Calculations on Ag (R-3m) (+3% uniaxial strain along [1-100]) with r2SCAN yield a volume of 17.5 Å³ per atom. Measurements on unstrained Ag (Fm-3m) find a volume of 16.87 Å³/atom (diffraction).
Calculations on BGaSb<sub>2</sub> (C2/m, #12) with LDA (remark: doubtful) yield a mean Fermi velocity of 10.33 10⁵ m/s.
Calculations on Al4GeSiS10 (Pmn21) (-0.8% biaxial strain in the (001) plane) with PET-OMat-S (machine-learned potential) yield an energy relative to the unstrained cell of 0.898 meV/atom and a mean in-plane stress, positive in tension of -0.819 GPa.
With SevenNet-l3i5+D3(BJ) (machine-learned potential), we obtain for Mg2PI (R3m) an elastic constant C11 of 63.66 GPa, an elastic constant C12 of 38.39 GPa, an elastic constant C13 of 17.96 GPa, an elastic constant C33 of 59.29 GPa and an elastic constant C44 of -0.73 GPa.
Calculations on B2 ClK with GW (G₀W₀@PBE) yield a calculated smallest direct gap of 7.848 eV. When ClK (Fm-3m) is measured, the band gap is 8.7 eV.
With PBE+U, we obtain for CrCsF<sub>6</sub>Mg (Imma, #74) an energy of formation of -3.39 eV per atom.
With PBE, we obtain for Li<sub>3</sub>Mg (Fm-3m, #225) a density of states within about 0.2 eV of the Fermi level of 0.538 states/eV per atom and a mean Fermi velocity of 7.352 10⁵ m/s.
With PBE, we obtain for TiZn<sub>2</sub> (Fd-3m, #227) (started as R32) (remark: doubtful: it includes the strain energy of another functional's geometry) an energy of formation of -0.18 eV per atom.
Calculations on Mo<sub>2</sub>S<sub>8</sub>TaW (P3m1, #156) (on the lattice of TaWMo2Se8) with vdW-DF2 (remark: doubtful) yield a density of states within about 0.4 eV of the Fermi level of 0.199 states/eV per atom.
With PBEsol, we obtain for a two-dimensional crystal of ClScTe (+1% biaxial strain in its plane) a calculated smallest direct gap of 1.463 eV.
With SevenNet-l3i5 (machine-learned potential), we obtain for LiCu3Al4O8 (C2) a lowest optical phonon at the zone centre (negative if imaginary) of 59.45 cm⁻¹.
Calculations on a two-dimensional crystal of MoSeTe with HSEsol yield a calculated band gap of 1.92 eV.
Calculations on AlCl2P2Sb (#10) with PBE yield an energy of formation of -0.31 eV per atom.
With rev-vdW-DF2, we obtain for fergusonite YNbO4 (C2/c) (+2.25% uniaxial strain along [001]) a hole mass (harmonic mean over directions) of 1.744 m_e.
Calculations on C<sub>5</sub>Ta<sub>4</sub> (I4/m, #87) (-2% biaxial strain in the (001) plane) with PBE yield a strain normal to the (001) plane of 0.830 %.
Calculations on Na3PAs2I2 (Fmm2) with PBEsol yield an energy of formation of -0.51 eV per atom.
Calculations on ordered CoGe<sub>0.5</sub>Si<sub>0.5</sub> (P2<sub>1</sub>/m, #11) with MACE-MPA-0 (machine-learned potential) yield an energy of formation of -0.38 eV per atom.
Calculations on Al<sub>3</sub>Ga<sub>4</sub>InN<sub>8</sub> (Cm, #8) with SevenNet-0 (machine-learned potential) yield an elastic Debye temperature of 606.6 K.
With PET-OMat-S (machine-learned potential), we obtain for B2 MnNi (Pm-3m, #221) (+2.4% biaxial strain in the (110) plane, other dimensions held) (remark: not the ground state) an energy relative to the unstrained cell of 14.77 meV/atom and a mean in-plane stress, positive in tension of 7.528 GPa.
With MS2, we obtain for AsLi<sub>2</sub>O<sub>6</sub>Ta (P4/m, #83) a mean electron mass of 0.34 electron masses.
With Stillinger-Weber (force field), we obtain for ordered Cd<sub>0.625</sub>Zn<sub>0.375</sub>Se (Cm, #8) (remark: without LO-TO splitting) a top optical phonon of 312 cm⁻¹.
With LDA, we obtain for AgClLaN (R3m, #160) (+3% biaxial strain in the (0001) plane, other dimensions held) an energy relative to the unstrained cell of 20.19 meV/atom and a mean in-plane stress, positive in tension of 5.265 GPa.
With PBE, we obtain for rock-salt SeSn a bulk modulus of 49 GPa. In the lab, SeSn (Pnma) shows a bulk modulus of 31 GPa (isothermal).
Calculations on Ag<sub>6</sub>Al<sub>5</sub>InO<sub>12</sub> (P-31m, #162) with PBEsol yield a calculated smallest direct gap of 1.401 eV.
With r2SCAN, we obtain for NiAs-type MoN (P6<sub>3</sub>/mmc, #194) a density of states within about 0.2 eV of the Fermi level of 0.465 states/eV per atom and a mean Fermi velocity of 7.144 10⁵ m/s.
Calculations on CHf<sub>5</sub>N<sub>4</sub> (R-3m, #166) (-2% uniaxial strain along [0001]) with PBEsol yield a lattice constant a of 3.215 Å, a lattice constant c of 38.23 Å, a density of 13.99 g/cm³, a mean distance to the nearest neighbour of 2.243 Å, a shortest distance from C to its first shell of neighbours of 2.251 Å and a longest distance from C to its first shell of neighbours of 2.251 Å.
With B3LYP, we obtain for BiSbSe<sub>2</sub>Te (R3m, #160) (+2.4% biaxial strain in the (0001) plane, other dimensions held) a calculated smallest direct gap of 1.064 eV. Experiment gives unstrained BiSbSe2Te (tetradymite solid solution, R-3m) a band gap of 0.3 eV (77 K, scanning tunneling spectroscopy).
With PBE, we obtain for Ge (P4<sub>3</sub>2<sub>1</sub>2, #96) a longitudinal speed of sound in a polycrystal of 4.409 km/s, a transverse speed of sound in a polycrystal of 2.759 km/s and an elastic Debye temperature of 324.7 K. In the lab, Ge (Fd-3m) shows a longitudinal speed of sound of 5.18 km/s (293 K) and a transverse speed of sound of 3.1 km/s (293 K). In the lab, Ge (diamond, Fd-3m) shows a Debye temperature of 378 K (0 K).
With PET-OMat-S+D3(BJ) (machine-learned potential), we obtain for SnSSe (Cm) (+2% uniaxial strain along [010]) an energy relative to the unstrained cell of 2.733 meV/atom and a uniaxial stress, positive in tension of 1.735 GPa.
With MACE-MPA-0 (machine-learned potential), we obtain for ClNi<sub>3</sub>PY<sub>2</sub> (R3m, #160) (-1% uniaxial strain along [0001]) (remark: doubtful: it relaxed to a cell whose proportions differ from the given one's by over 8%) an energy relative to the unstrained cell of 0.174 meV/atom and a uniaxial stress, positive in tension of -0.329 GPa.
With PBEsol, we obtain for Ni<sub>5</sub>Y (P6/mmm, #191) (+1% biaxial strain in the (0001) plane) a net moment of 0.23 μB per atom.
Calculations on MoN<sub>2</sub>Ta (P6<sub>3</sub>/mmc, #194) with MACE-MPA-0 (machine-learned potential) yield a volume of 10.4 Å³ per atom.